When Pt4RhSi3Y2 [#72] is calculated with DFT-r2SCAN, the heat of formation is -1.2 eV/atom. We ran DFT-r2SCAN on CoMnRh2 [#225] and found that its heat of formation is -0.2 eV/atom. When NaTl2Bi [Fm-3m] is calculated with DFT-r2SCAN, the heat of formation is -0.2 eV/atom. We ran r2SCAN+U on orthoferrite EuFeO3 and found that its heat of formation is -2.5 eV/atom. As measured, it has a formation enthalpy of -1281 kJ/mol (compiled experimental thermochemistry). When HfSi [Pm-3m] is calculated with DFT-PBE, the heat of formation is -0.2 eV/atom. In the lab, HfSi (Pnma) shows a formation enthalpy of -142.26 kJ/mol. When Pt6Ge [P4/mmm] (no spin) is calculated with DFT-r2SCAN, the heat of formation is -0.2 eV/atom. We ran DFT-HSE06 on BaGeH3 [#12] and found that its heat of formation is -0.3 eV/atom. We ran r2SCAN+rVV10 on FLuO2Pb [#62] and found that its heat of formation is -3.0 eV/atom. When Ca4MnO5 [#166] is calculated with r2SCAN+U, the heat of formation is -3.0 eV/atom. We ran r2SCAN+rVV10 on CdZnBe2Te4 [I-42m] and found that its heat of formation is -0.5 eV/atom. When Co2FeIr2 [#160] is calculated with DFT-r2SCAN, the heat of formation is 0.0 eV/atom. When Al3PdTb2 [#166] is calculated with DFT-PBE, the heat of formation is -0.7 eV/atom. When B2Cu2S5Zn [#1] is calculated with DFT-HSE06, the heat of formation is -0.5 eV/atom. We ran DFT-PBE on CoFe3Si4 [#146] and found that its heat of formation is -0.5 eV/atom. We ran r2SCAN+rVV10 on BaI4Rb2 [#122] and found that its heat of formation is -1.9 eV/atom. We ran r2SCAN+rVV10 on BaCu2ZnSe3 [P42/mmc] and found that its heat of formation is -0.8 eV/atom. We ran DFT-r2SCAN on Co7Ga6Ge2 [#166] and found that its heat of formation is -0.1 eV/atom. We ran DFT-r2SCAN on Mo (molybdenum) and found that its heat of formation is 0.0 eV/atom. When Cl2Lu2Os [#166] is calculated with r2SCAN+rVV10, the heat of formation is -1.3 eV/atom. When FeRu2Si2 [#12] is calculated with DFT-PBE, the heat of formation is -0.5 eV/atom. When CoMnO3 [#204] is calculated with DFT-r2SCAN, the heat of formation is -1.5 eV/atom. We ran DFT-r2SCAN on Au2Gd2In [#127] and found that its heat of formation is -0.9 eV/atom. When Ag4MgSnTe4 [#166] is calculated with HSEsol, the heat of formation is -0.3 eV/atom. We ran HSEsol on Cs2MgBr2Cl2 [Pnma] and found that its heat of formation is -2.0 eV/atom.